[DFT-r2SCAN] Sc2GaN3 (space group Immm), +2.4% biaxial strain in the (001) plane: strain energy per atom = 17.77 meV/atom, mean in-plane normal stress in the tension-positive convention = 10.83 GPa
[DFT-r2SCAN] N3NaZr2 (space group P-3m1, no. 164): mean electronic dielectric constant ε∞ = 7.304, zero-frequency electronic refractive index (directional average) = 2.703, double refraction (ne − no) = -0.776
[DFT-PBEsol] NbTa8Zr (space group P-1, no. 2): average DOS within approximately ±0.4 eV of the Fermi level = 1.400 states/eV per atom, GH = 50.76 GPa, polycrystalline Young's modulus (Hill) = 139.6 GPa, highest phonon frequency at q = 0 for the cell used in the calculation = 174.4 1/cm, Ta4Nb–Ta4Zr mixing energy (I4/m endmembers as reference) = 12.23 meV/atom, νH = 0.375
[PBEsol0] AlIn6P6Sb (space group R3m, no. 160): calculated bandgap = 0.87 eV
[evGW0@r2SCAN] Ba2SSeTe2 (space group P1, no. 1), (001) plane strained biaxially by +1.2%: calculated minimum direct band gap = 2.298 eV
[DFT-r2SCAN] cubic zirconium dioxide: mean atomic volume = 11.0 Å3/atom [experiment: volume 10.99 Å³/atom (diffraction)]
[DFT-r2SCAN] Cd3HgS2Te2 (space group P3m1) (remark: doubtful: the gap is so narrow that the bands may be crossed or inverted): calculated minimum direct band gap = 0.112 eV
[DD-r2SCANH] theta-aluminum oxide: calculated minimum direct band gap = 8.766 eV [experiment: Al2O3 (α (sapphire), R-3c): band gap 8.8 eV]
[PET-OMat-S (machine-learned potential)] CoGe2NiSi2 (space group R-3m, no. 166): formation energy = -0.28 eV atom⁻¹
[DFT-r2SCAN] CaAuO2 (space group C2/m): harmonic mean of the directional hole effective masses = 0.618 m_e, GH = 40.68 GPa, polycrystalline Young's modulus (Hill) = 108.1 GPa, νH = 0.329, longitudinal acoustic velocity (polycrystalline average) = 4.492 km/s
[DFT-PBEsol] Al2Se3SrTe (space group Aem2, no. 39): calculated bandgap = 2.20 eV
[SevenNet-0 (machine-learned potential)] AsCuSeSi (space group R3m, no. 160), keeping the CuSiAsS lattice (remark: without LO-TO splitting): highest optical phonon frequency at Γ = 411 1/cm
[HSE06+BSE] CsN3 (space group R-3m): binding energy E_bind of the lowest momentum-direct exciton = 3.497 eV, excitation energy of the lowest-lying bright excitonic state = 3.941 eV
[vdW-DF3-opt1] NiAs-type titanium(II) sulfide: mean carrier speed at the Fermi energy = 2.706 10⁵ m/s
[HSE12] O6TaVZn (space group P1, no. 1), (001) biaxial strain, ε∥ = +3%, ε⊥ = 0: calculated bandgap = 4.52 eV
[DFT-PBEsol] Mg4S3Se2Zn (space group R3m, no. 160), (0001) plane strained biaxially by +0.5%: mean atomic volume = 23.4 Å3/atom
[DFT-r2SCAN] CuSe3SrY (space group Cmcm, no. 63): calculated minimum direct band gap = 1.569 eV
[DFT-r2SCAN] AlMoN2Ti2 (space group Imm2, no. 44), pressurized to 8 GPa: lattice parameter along the a axis = 4.096 Å, b lattice parameter = 4.112 Å, lattice constant c = 8.222 Å, calculated density = 5.917 g/cm^3, mean NN distance = 1.996 Å, minimum distance from Ti to its nearest neighbors = 2.019 Å
[DFT-r2SCAN] AgCd5 (space group P-6m2, no. 187) (remark: doubtful: two programs disagree under PBEsol): lattice constant c = 14.41 Å
[DFT-PBEsol] InS3Sb (space group P2_1/m, no. 11): lattice parameter along the a axis = 6.596 Å, b lattice parameter = 3.823 Å, lattice constant c = 9.587 Å, calculated density = 4.572 g/cm^3, mean NN distance = 2.609 Å, conventional unit-cell parameter β = 91.06 degrees
[DFT-PBEsol] B4InNP4 (space group R3m, no. 160) (remark: without LO-TO splitting): highest optical phonon frequency at Γ = 971 1/cm
[HISS] Al3Pd2Y (space group P6/mmm, no. 191), (10-10) plane strained biaxially by -1.5% (remark: without LO-TO splitting): highest optical phonon frequency at Γ = 460 1/cm
[DFT-HSE06] FeNi7 (space group Fm-3m, no. 225) (remark: without LO-TO splitting): highest optical phonon frequency at Γ = 299 1/cm
[PET-OMAD-S (machine-learned potential)] Ni6TaV (space group Cmmm, no. 65) (remark: without LO-TO splitting): highest optical phonon frequency at Γ = 281 1/cm
[LC-ωPBE] AgAsSc2Se2 (space group I-4m2, no. 119): calculated minimum direct band gap = 7.260 eV
[DFT-PBEsol] TiMoRu2 (space group Cmcm) (remark: without LO-TO splitting): highest optical phonon frequency at Γ = 289 1/cm
[MACE-MPA-0 (machine-learned potential)] Pd2V (space group Cmcm, no. 63), keeping the VCu2 lattice (remark: without LO-TO splitting): highest optical phonon frequency at Γ = 316 1/cm
[DFT (LDA)] As3Mg2PSi2 (space group C2, no. 5): formation energy = -0.32 eV atom⁻¹
[DFT-HSE06] TiZnBi (space group I4/mmm), +5.4% shear strain between [110] and [001]: calculated bandgap = 0.00 eV
[HLE17] Cu2HgPbS2Se2 (space group Fmm2, no. 42): average DOS within approximately ±0.2 eV of the Fermi level = 0.242 states/eV per atom
[DFT-HSE06] BaBi2O6 (space group P-31m): calculated minimum direct band gap = 2.943 eV [experiment: band gap 1.93 eV (PbSb2O6 type)]
[DFT-r2SCAN] Co2NbTa3 (space group Fmm2, no. 42) (remark: without LO-TO splitting): highest optical phonon frequency at Γ = 324 1/cm